First-principles data

NiI2 (nickel(II) iodide), nanosheet by TPSS → calculated band gap Eg 0.6 eV
ScInAlN3 in I4mm, +2% uniaxial strain along [110], other dimensions held by PBEsol → calculated band gap Eg 0.8 eV
ZrSiC2 in P63mc by HSE06@PBE → calculated band gap Eg 1.3 eV
WHfO4 in I-4m2, pressurized to 5 GPa by PBE → calculated band gap Eg 0.0 eV
TiMoTe4 in P-6m2, (0001) biaxial strain, ε = -1.2% by r²SCAN+SOC → calculated band gap Eg 0.0 eV
K6TaNbSe8 in R3 by PBE → calculated band gap Eg 1.8 eV
BaCdAsF in P4/nmm by PBE0@PBE → calculated band gap Eg 2.3 eV
InAlP2 in P-4m2, +1.6% biaxial strain in the (001) plane by LDA → calculated band gap Eg 1.6 eV; vs measured: Al0.5In0.5P (alloy, F-43m): smallest direct gap 2.69 eV (film, 5 K)
AlB3Sb4 in P-43m, [001], [110] shear strain component = +4.5% by B3PW91 (remark: doubtful: the step to a band edge, which was taken from another method's bands, may not hold here) → calculated band gap Eg 0.6 eV
AlB7N8 in Imm2, at 4 GPa by r²SCAN → calculated band gap Eg 3.4 eV
AuAg2Sb in P3m1 by RPBE → calculated band gap Eg 0.0 eV
Cu2InGaO4 in P2/m by revPBE+D3(BJ) → calculated band gap Eg 0.3 eV
W3MoS8 in P-6m2, -2.25% biaxial strain in the (0001) plane, other dimensions held by LDA → calculated band gap Eg 0.8 eV; vs measured: Mo0.25W0.75S2 (alloy, P63/mmc): optical gap 1.9 eV (1 layer, reflectance contrast at room temperature)
tetragonal BiOCl in P4/nmm, +1.5% uniaxial strain along [110] by HSE06@PBE → calculated band gap Eg 3.6 eV; vs measured: unstrained BiOCl (P4/nmm): band gap 3.44 eV
PbCaZrSnO6 in F-43m by HSE06@PBE → calculated band gap Eg 4.8 eV
ScIn2GaN4 in P3m1, (0001) biaxial strain, ε = +1.2% by HSE06 → calculated band gap Eg 1.8 eV